Crystal	Space group	lab value	Theory	Result
B1 scandium antimonide	-	formation enthalpy -224 kJ/mol (298 K, direct synthesis calorimetry)	r2SCAN+rVV10	energy of formation -1.13 eV per atom
slab of Si(111) (surface site fractions ⅔ F and ⅓ Cl, lattice strain +1.2%)	-	-	VASP (PBE)	grafting energy -0.768 eV per site; ionisation potential 6.21 eV; electron affinity 5.71 eV
SrThSb	P4/nmm	-	r2SCAN+rVV10	volume 34.2 Å³ per atom
PbSnGe2S4	Pm	-	rev-vdW-DF2	energy of formation -0.42 eV per atom